Computed values

With LDA, we obtain for Ag9Cu [Pmmm] a DOS near E_F (about ±0.2 eV) of 0.258 states/eV per atom.
Calculations on the (100) surface of Y2RuF2 [I4/mmm] (5.2 Å film) with PBEsol yield a DOS near E_F (about ±0.2 eV) of 0.877 states/eV per atom.
Calculations on a (001) film of TaRh (film thickness ca. 11 Å, {0001} surface in the underlying hexagonal setting) with LDA yield a DOS near E_F (about ±0.2 eV) of 0.871 states/eV per atom.
With PBEsol, we obtain for a (010) film of MgNi5 (thickness of about 11 Å, with substitution of the outermost Ni by Pd) a DOS near E_F (about ±0.2 eV) of 1.104 states/eV per atom, a spin polarization near E_F of -51.33 % and a maximum atom-resolved spin moment of 0.541 Bohr magnetons.
Calculations on a (001) film of Y6Ru5Ag (t_film ≈ 7 Å, surface ∥ parent {110}_cubic) with LDA yield a DOS near E_F (about ±0.2 eV) of 1.190 states/eV per atom.
Calculations on the orthorhombic TiV5(100) surface [Cmmm] (8.6 Å thick) with HSE06 yield a DOS near E_F (about ±0.2 eV) of 0.898 states/eV per atom.
With HSE06, we obtain for the trigonal Sc2AuGa3(11-20) surface [P3m1] (4.3 Å thick) (remark: doubtful) a DOS near E_F (about ±0.2 eV) of 0.478 states/eV per atom.
Calculations on hexagonal Mn3Ge [P63/mmc] with PBEsol yield a DOS near E_F (about ±0.2 eV) of 1.264 states/eV per atom, a spin polarization near E_F of 52.48 % and a maximum atom-resolved spin moment of 1.471 Bohr magnetons. In experiments on it, the ordered moment is 2.5 μB (for Mn, roughly, at 100 K, by neutron diffraction, on a powder).
Calculations on a (110) film of LaScAgGa (thickness of about 13 Å, with substitution of the outermost Ga by Sn) with HSE06 yield a DOS near E_F (about ±0.2 eV) of 0.654 states/eV per atom.
With HSE06, we obtain for the cubic HfCoNiIn(110) surface [F-43m] (6.6 Å thick) a DOS near E_F (about ±0.2 eV) of 0.265 states/eV per atom, a spin polarization near E_F of 10.93 % and a maximum atom-resolved spin moment of 1.708 Bohr magnetons.
Calculations on the tetragonal LaCu2P2(100) surface [I4/mmm] (7.7 Å thick) with MVS yield a DOS near E_F (about ±0.2 eV) of 0.291 states/eV per atom.
With HSE06, we obtain for rhombohedral NiCuAl2 [R3m] a DOS near E_F (about ±0.2 eV) of 0.287 states/eV per atom and a mean Fermi speed of 7.412 10⁵ m/s.
Calculations on the tetragonal LaInO(100) surface [P4/nmm] (8.1 Å thick) with r2SCAN (remark: doubtful) yield a DOS near E_F (about ±0.2 eV) of 0.586 states/eV per atom.
With r2SCAN+D3(BJ)-ATM, we obtain for tetragonal CaCuSn [P4/nmm] a DOS near E_F (about ±0.2 eV) of 0.457 states/eV per atom.
With PBEsol, we obtain for the orthorhombic Pd6AuZn2(010) surface [Fmmm] (10.9 Å thick) a DOS near E_F (about ±0.2 eV) of 0.614 states/eV per atom.
With PBEsol, we obtain for the tetragonal BaAg2GaSn(100) surface [P4/nmm] (9.5 Å thick) a DOS near E_F (about ±0.2 eV) of 0.564 states/eV per atom.
Calculations on the tetragonal ScMo2Al4(101) surface [I4/mmm] (4.1 Å thick) with PBEsol yield a DOS near E_F (about ±0.2 eV) of 0.791 states/eV per atom.
With rev-vdW-DF2, we obtain for tetragonal ordered W0.5Mo0.5Pt2 [P4/mmm] a DOS near E_F (about ±0.2 eV) of 0.656 states/eV per atom.
With r2SCAN, we obtain for the orthorhombic CaPdBi(100) surface [Pnma] (7.4 Å thick) a DOS near E_F (about ±0.2 eV) of 0.552 states/eV per atom.
With BEEF-vdW, we obtain for the rhombohedral TiTaCN(11-20) surface [R3m] (9.2 Å thick) (remark: doubtful) a DOS near E_F (about ±0.2 eV) of 0.330 states/eV per atom.
With GAM, we obtain for a (001) film of La3Ga2Ge4 (thickness t ≈ 8 Å (ordered-cell indices), Sn substitution at the outermost Ga sites) a DOS near E_F (about ±0.2 eV) of 0.433 states/eV per atom.
With HSE06, we obtain for the cubic Ti3In(111) surface [Pm-3m] (9.5 Å thick) a DOS near E_F (about ±0.2 eV) of 0.886 states/eV per atom.
Calculations on cubic CoV [Pm-3m] with PBEsol yield a DOS near E_F (about ±0.2 eV) of 1.076 states/eV per atom, a mean Fermi speed of 2.614 10⁵ m/s, a spin polarization near E_F of 67.80 % and a maximum atom-resolved spin moment of 1.217 Bohr magnetons.
Calculations on the hcp gold(11-20) surface (7.1 Å thick) with HSE03 (remark: doubtful) yield a DOS near E_F (about ±0.2 eV) of 0.216 states/eV per atom.
With PBEsol, we obtain for the monoclinic Mg3Y4Ru2(110) surface [P2/m] (10.2 Å thick) a DOS near E_F (about ±0.2 eV) of 0.800 states/eV per atom.
Calculations on a sheet of monoclinic HfTiVSe6 [Cm] (2-layer) with vdW-DF-cx yield a DOS near E_F (about ±0.2 eV) of 0.505 states/eV per atom, a spin polarization near E_F of 81.03 % and a maximum atom-resolved spin moment of 1.287 Bohr magnetons.
Calculations on the orthorhombic Au4CuGa(010) surface [Cmmm] (10.9 Å thick) with vdW-DF-C09 yield a DOS near E_F (about ±0.2 eV) of 0.336 states/eV per atom.
With vdW-DF2, we obtain for the rhombohedral ScHfP2(11-20) surface [R-3m] (12.9 Å thick) a DOS near E_F (about ±0.2 eV) of 0.477 states/eV per atom.
Calculations on orthorhombic La2AlSi [Pmc21] with LDA yield a DOS near E_F (about ±0.2 eV) of 1.004 states/eV per atom.
Calculations on the (100) surface of HfAuAg [P4/nmm] (5.1 Å film) with HSE06 yield a DOS near E_F (about ±0.2 eV) of 0.495 states/eV per atom.
With r2SCAN, we obtain for a (001) film of Pt2NiCu3 (thickness: approx. 11 Å, indexing: ordered cell) a DOS near E_F (about ±0.2 eV) of 0.965 states/eV per atom.
Calculations on the (100) surface of Ag8In [I4/mmm] (17.3 Å film) with HSEsol (remark: doubtful) yield a DOS near E_F (about ±0.2 eV) of 0.226 states/eV per atom.